First-principles data

rhombohedral BaCaSe2O6 [R-3] | HSE06 | calculated minimum direct energy gap 5.977 eV
tetragonal K2NaTiOF5 [I4mm] | r²SCAN | formation energy from the elements -3.31 eV/atom
tetragonal Cs2TaOCl5 [I4mm] | DSH | calculated bandgap 6.23 eV
tetragonal AuZn2AlTe4 [I-42m] | HSE06 | calculated minimum direct energy gap 1.675 eV
Ba3STe2 [I4/mmm] | r²SCAN | crystallographic density Dx 4.777 g cm⁻³ | average nearest-neighbor distance ⟨dNN⟩ 3.334 angstrom | length of lattice vector a 4.872 angstrom | c-axis length 20.48 angstrom | average of the 6 shortest interatomic distances from the Ba site 3.437 angstrom
monoclinic Na4AuIBrCl [P2/m] | optB88-vdW (remark: doubtful) | directionally averaged hole effective mass (harmonic mean) 0.760 m₀
Sr2Pt2Ga [C2/m] | MACE-MPA-0 (machine-learned potential) | ω_max(Γ) of the simulation cell 171.7 cm⁻¹
monoclinic Cu4Zn2Si2SeS7 [Pm] | HSE06 | ω_max(Γ) of the simulation cell 521.9 cm⁻¹ | alloy formation enthalpy from the Pmn21 parent compounds Cu2ZnSiS4 and Cu2ZnSiSe4 5.142 meV/atom
cubic Mg6ZrTe8 [Fm-3m] | HSE06 | calculated minimum direct energy gap 0.850 eV
cubic Ba2RuZnO6 [Fm-3m] | HSE06 (remark: not the ground state; doubtful: the run may have ended in a false, metastable or unconverged electronic or spin state) | D(E) averaged from about 0.2 eV below to about 0.2 eV above EF 0.443 states/eV per atom
trigonal SrAg2Se2 [P-3m1] | GGA-PBEsol | lowest zone-center optical phonon frequency (negative if imaginary) 49.73 cm⁻¹
tetragonal Au2Sn [I4/mmm] | LDA (VWN)+SOC (remark: doubtful) | mean magnitude of the group velocity on the Fermi surface 10.30 10⁵ m/s
orthorhombic RuRh3 [Cmmm] | GGA-PBEsol | lowest zone-center optical phonon frequency (negative if imaginary) 129.2 cm⁻¹ | electron-phonon coupling constant λ 0.443 | electronic mean free path ℓ at 300 K 6.440 nm
rhombohedral EuSnSeTe [R-3m] | GGA-PBEsol | spin polarization ratio near the Fermi energy 96.80 % | isotropic shear modulus μ (Hill approximation) 24.90 GPa | E_VRH 63.37 GPa | C11 75.18 GPa | C12 23.75 GPa | C13 38.18 GPa
monoclinic PbAtI [Cm] | LDA | volume per atom 40.4 Å3/atom
monoclinic AlSbO4 (aluminum antimonate) [P21/c] | HSE06 | calculated minimum direct energy gap 3.807 eV
cubic Mn6Zn2CN [Fm-3m] | r²SCAN | spin polarization ratio near the Fermi energy -22.72 % | ω_max(Γ) of the simulation cell 670.8 cm⁻¹ | alloy formation enthalpy from the Pm-3m parent compounds Mn3ZnC and Mn3ZnN -3.242 meV/atom
MnCo [Pmma], at 2 GPa | HSE12 | volume per atom 9.7 Å3/atom
orthorhombic ordered Ga0.25In0.75As [Pmn21] | HSE03 | calculated minimum direct energy gap 0.405 eV [measured: Ga0.25In0.75As (alloy, F-43m): band gap = 0.57 eV (13 K, photoluminescence)]
triclinic HgTlAlSeTe3 [P1] | PET-OMAD-S (machine-learned potential) | lowest zone-center optical phonon frequency (negative if imaginary) 34.82 cm⁻¹
MgPtSi [P4/nmm] | AM05 | formation energy from the elements -0.52 eV/atom
MnIrPtAu [Pmmm] | PBEsol+SOC | total magnetic moment per atom 0.00 μB/atom
trigonal RbMgSbI6 [P312] | RS-DDH | calculated bandgap 3.85 eV
tetragonal BaLaCuO4 [I4mm], +3% biaxial strain in the (001) plane | GGA-PBEsol | calculated bandgap 0.00 eV
TiNH [F-43m], +1.5% shear strain between [001] and [110] | GGA-PBEsol | lowest zone-center optical phonon frequency (negative if imaginary) 153.5 cm⁻¹
cubic Ba2ZrTiO6 [Fm-3m] | HSE06 (remark: doubtful: it includes the strain energy of another functional's geometry) | formation energy from the elements -3.38 eV/atom
tetragonal ZrVAg [P4/nmm] | PET-OMat-S (machine-learned potential) | isotropic shear modulus μ (Hill approximation) 26.11 GPa | E_VRH 72.04 GPa | C11 145.7 GPa | C12 67.14 GPa | C13 87.75 GPa | C33 121.9 GPa
Mn2YBiO6 [R3] | r2SCAN+rVV10 | formation energy from the elements -2.40 eV/atom
orthorhombic MoRu3 [Pmmn] | GGA-PBEsol | volume per atom 13.8 Å3/atom
antifluorite dimagnesium carbide, +3% biaxial strain in the (001) plane, other dimensions held | r²SCAN | average nearest-neighbor distance ⟨dNN⟩ 2.395 angstrom | d_min(C–first shell) 2.395 angstrom | maximum first-shell bond length around carbon 2.395 angstrom
trigonal MgLaAuP2 [P3m1] | LDA | volume per atom 20.7 Å3/atom
monoclinic K2H2Se [C2/c] | HSE06 | lowest zone-center optical phonon frequency (negative if imaginary) 20.81 cm⁻¹